GaAl5N6 (gallium aluminum nitride) (P3m1, #156) by DD-RSH-CAM => calculated smallest direct gap 5.281 eV
rutile SnO2 (P42/mnm), +1.5% biaxial strain in the (100) plane, other dimensions held by QSGW => calculated smallest direct gap 3.460 eV [experimental value: SnO2 (P42/mnm): band gap 3.5 eV (n-type electrode)]
Cl5 F3 Pd2 (Cm, #8), -1.2% biaxial strain in the (001) plane by GLLB-SC => calculated smallest direct gap 0.868 eV
As1 O3 Sc1 (R3m, #160), on the lattice of YAsO3 by HSE06 hybrid DFT => calculated smallest direct gap 5.100 eV
InBiO4 (Cmcm) by DD-PBE0 => calculated smallest direct gap 1.882 eV
cristobalite-type PNO (I212121, #24) by TASK => calculated smallest direct gap 7.226 eV
S5 Se1 Sn2 Zr1 (P3m1, #156), +1.6% biaxial strain in the (0001) plane, other dimensions held by DFT-LDA => calculated smallest direct gap 1.087 eV
MgZn3O4 (Cmmm), -1.6% uniaxial strain along [100] by GLLB-SC => calculated smallest direct gap 3.004 eV [experimental value: MgZn3O4 (alloy, P63mc): band gap 3.83 eV (film, optical absorption)]
H1 Mg1 P1 Ra1 (P3m1, #156), on the lattice of RaMgAsH by GGA-PBEsol => calculated smallest direct gap 2.077 eV
stannite-type Cu2ZnGeTe4, +1.5% uniaxial strain along [100], other dimensions held by HISS => calculated smallest direct gap 0.877 eV, E_strained − E_unstrained 1.459 meV/atom, stress along the uniaxial loading direction (positive for tension) 1.170 GPa
CaYAgSe3 (Cmcm) by DFT-LDA => calculated smallest direct gap 1.441 eV
InMoO4F (C2/m), at 3 GPa by HSE06 hybrid DFT => calculated smallest direct gap 5.419 eV
18R-ZnS by DSH => calculated smallest direct gap 3.991 eV [experimental value: ZnS (sphalerite, F-43m): band gap 3.6 eV (at Γ)]
ZnTe (P6422), -0.8% uniaxial strain along [1-100] by r2SCAN meta-GGA => calculated smallest direct gap 1.054 eV [experimental value: unstrained ZnTe (cubic, F-43m): band gap 2.2 eV (298 K)]
stannite Cu2ZnGeSe4, +2% biaxial strain in the (001) plane by HSE06 hybrid DFT => calculated smallest direct gap 0.814 eV, E_strained − E_unstrained 4.320 meV/atom, mean in-plane normal stress in the tension-positive convention 1.541 GPa [experimental value: unstrained Cu2ZnGeSe4 (I-4): band gap 1.38 eV (powder, diffuse reflectance)]
SrCoO6I (P312) by DD-RSH-CAM => calculated smallest direct gap 7.175 eV